Calculated properties

Cd₄TeSe₃ [P-43m] was studied in optB88-vdW, where its shear modulus (VRH average) equals 12.84 GPa, its Hill-averaged Young's modulus equals 35.09 GPa, its maximum zone-centre vibrational frequency of the computational cell equals 168.5 cm^-1, its mixing enthalpy with respect to F-43m CdTe and F-43m CdSe equals 9.529 meV/atom, its Poisson's ratio νH in the Hill approximation equals 0.366 and its speed of sound (longitudinal, polycrystalline) equals 3.370 km s⁻¹.

Within PET-OMat-S (machine-learned potential), Cu₃TaS₂Te₂ [Cmm2] is found to have a shear modulus (VRH average) of 21.61 GPa and a Hill-averaged Young's modulus of 53.62 GPa.

ZnCdIn₄O₈ [F-43m] was studied in MACE-MPA-0 (machine-learned potential), where its shear modulus (VRH average) equals 49.42 GPa, its Hill-averaged Young's modulus equals 131.6 GPa, its maximum zone-centre vibrational frequency of the computational cell equals 596.1 cm^-1 and its mixing enthalpy with respect to Fd-3m CdIn₂O₄ and Fd-3m ZnIn₂O₄ equals 7.820 meV/atom.

Within Stillinger-Weber (force field), Cd₄STe₂Se [Pmm2] is found to have a shear modulus (VRH average) of 25.26 GPa, a Hill-averaged Young's modulus of 64.51 GPa, a maximum zone-centre vibrational frequency of the computational cell of 351.0 cm^-1, a mixing enthalpy with respect to Pmm2 Cd₄SSe₃ and Pmm2 Cd₄STe₃ of 10.07 meV/atom, a Poisson's ratio νH in the Hill approximation of 0.277 and a speed of sound (longitudinal, polycrystalline) of 3.803 km s⁻¹.

Within MACE-MPA-0+D3(BJ) (machine-learned potential), MgZn5O6 [Cm] is found to have a shear modulus (VRH average) of 39.86 GPa and a Hill-averaged Young's modulus of 109.1 GPa.

Within EAM (force field), Fe₂Co₃PtNi₂ [R3m] is found to have a shear modulus (VRH average) of 52.05 GPa, a Hill-averaged Young's modulus of 141.0 GPa, an elastic stiffness constant C11 of 263.0 GPa, an elastic stiffness constant C12 of 125.1 GPa, an elastic stiffness constant C13 of 97.87 GPa and an elastic stiffness constant C33 of 285.6 GPa.

MoW₂O₉ [Cmmm] was studied in PBE, where its shear modulus (VRH average) equals 109.9 GPa, its Hill-averaged Young's modulus equals 271.8 GPa, its maximum zone-centre vibrational frequency of the computational cell equals 935.3 cm^-1, its Poisson's ratio νH in the Hill approximation equals 0.236, its speed of sound (longitudinal, polycrystalline) equals 7.601 km s⁻¹ and its isotropic aggregate VS equals 4.468 km s⁻¹.

Ti₂IrCo₂Al [Amm2] was studied in PET-OMat-S (machine-learned potential), where its shear modulus (VRH average) equals 71.84 GPa and its Hill-averaged Young's modulus equals 189.6 GPa.

Within MACE-MPA-0 (machine-learned potential), YScTaNbO₈ [P2] is found to have a shear modulus (VRH average) of 46.76 GPa, a Hill-averaged Young's modulus of 125.8 GPa, a maximum zone-centre vibrational frequency of the computational cell of 783.0 cm^-1, a Poisson's ratio νH in the Hill approximation of 0.345, a speed of sound (longitudinal, polycrystalline) of 5.806 km s⁻¹ and an isotropic aggregate VS of 2.823 km s⁻¹.

Within PBE, Al₂NP [P3m1] (remark: doubtful) is found to have a shear modulus (VRH average) of 56.43 GPa, a Hill-averaged Young's modulus of 144.8 GPa, an elastic stiffness constant C11 of 178.7 GPa, an elastic stiffness constant C12 of 75.88 GPa, an elastic stiffness constant C13 of 64.00 GPa and an elastic stiffness constant C33 of 241.9 GPa.

Within SevenNet-0 (machine-learned potential), LaSi₂TaO₈ [I-4m2] is found to have a shear modulus (VRH average) of 60.46 GPa, a Hill-averaged Young's modulus of 163.3 GPa, an elastic stiffness constant C11 of 319.9 GPa, an elastic stiffness constant C12 of 67.95 GPa, an elastic stiffness constant C13 of 124.9 GPa and an elastic stiffness constant C33 of 388.5 GPa.

Within PET-MAD-S 1.6 (machine-learned potential), copper indium diselenide [P3m1] is found to have a shear modulus (VRH average) of 18.45 GPa, a Hill-averaged Young's modulus of 49.80 GPa, an elastic stiffness constant C11 of 88.73 GPa, an elastic stiffness constant C12 of 47.65 GPa, an elastic stiffness constant C13 of 29.88 GPa and an elastic stiffness constant C33 of 104.2 GPa. When CuInSe2 (I-42d) is measured, the shear modulus is 21.81 GPa (polycrystal, 295 K, from pulse-echo speeds of sound). When CuInSe2 (chalcopyrite, I-42d) is measured, the Young's modulus is 68.8 GPa (ultrasound).